When ZnSe (F-43m) is measured, the band gap is 2.7 eV (p-type). DFT (LDA) gives ZnSe a calculated smallest direct gap of 1.357 eV. DFT (r2SCAN) gives LaTiNO2 in Pmma (under 15 GPa) a calculated smallest direct gap of 1.062 eV. GW (G₀W₀@PBE) predicts that Ga3AlP4 in Amm2 (biaxially strained by +1.5% in the (001) plane, cell otherwise fixed) has a calculated smallest direct gap of 2.114 eV. HSE06@PBE gives LuAgPF in R3m (under 8 GPa) a calculated smallest direct gap of 1.624 eV. In experiments on unstrained CdZnSe2 (alloy, F-43m), the band gap is 2.1 eV (experimental value quoted from Adachi's 2009 compilation). vdW-DF-C09 predicts that CdZnSe2 in P63mc ((0001) in-plane biaxial strain of -1.5%) has a calculated smallest direct gap of 0.771 eV. DFT-PBEsol gives Ag2TaNbO6 in R3 a calculated smallest direct gap of 1.709 eV. As measured, ZnS (P63mc) has a band gap of 3.91 eV (2H, 2 K, gap at Gamma). DFT (LDA) gives 2H-ZnS a calculated smallest direct gap of 2.034 eV. r2SCANh predicts that Pb2HfTiO6 in Pmm2 (+1.5% [010] uniaxial strain) has a calculated smallest direct gap of 3.518 eV. DFT (LDA) predicts that GeBi2Sb2Te7 in P-3m1 (+3% [11-20] uniaxial strain) (remark: doubtful: the gap is so narrow that the bands may be crossed or inverted) has a calculated smallest direct gap of 0.090 eV. Measurements on MgSe (F-43m) find a band gap of 4.05 eV (zinc blende, 300 K). GW (G₀W₀@PBE) predicts that zinc-blende MgSe in F-43m has a calculated smallest direct gap of 4.028 eV. DFT (r2SCAN) predicts that Rb6OBr4 in R-3c has a calculated smallest direct gap of 1.993 eV. hybrid DFT (HSE06) predicts that BaZrO2Se in P4/mmm has a calculated smallest direct gap of 3.043 eV. HSE06@PBE gives a 2D form of HfW2S3Se3 (+1% in-plane biaxial strain) a calculated smallest direct gap of 0.949 eV. HSE06@PBE gives Cs4As3Cl3 in Cm a calculated smallest direct gap of 1.026 eV. GW (G₀W₀@PBE) predicts that Al4P3As in Cm ((001) in-plane biaxial strain of +1.2%) has a calculated smallest direct gap of 2.413 eV. When CaTiO3 (Pnma) is measured, the smallest direct gap is 3.5 eV (orthorhombic perovskite, Gamma-Gamma, approximate). DFT (LDA) predicts that orthorhombic CaTiO3 in Pnma has a calculated smallest direct gap of 2.311 eV. DFT-PBE gives Rb4PtNiH4 in P4/mmm a calculated smallest direct gap of 0.247 eV. hybrid DFT (HSE06) predicts that K5Cl4I in R-3m (under 1 GPa) has a calculated smallest direct gap of 4.834 eV. DFT-PBE gives CdAl2GeO6 in R3 (using the CdTi2GeO6 cell parameters) a calculated smallest direct gap of 2.695 eV. hybrid DFT (HSE06) predicts that Ga2BAs3 in P3m1 has a calculated smallest direct gap of 0.581 eV. Experiment gives Si (Fd-3m) a smallest direct gap of 3.37 eV (0 K, at Gamma point). HSE06@PBE gives Si a calculated smallest direct gap of 3.288 eV. DFT-PBEsol gives GeSiO4 in P21 (strained +2.25% in shear between [001] and [010]) a calculated smallest direct gap of 3.974 eV. hybrid DFT (HSE06) predicts that SnGeSi6 in Pm (uniaxial ε_[010] = +1.5%, ε⊥ = 0) (remark: doubtful: the step to a band edge, which was taken from another method's bands, may not hold here) has a calculated smallest direct gap of 0.967 eV. PBE0@PBE gives Cd3Br4Cl2 in P-1 a calculated smallest direct gap of 5.000 eV.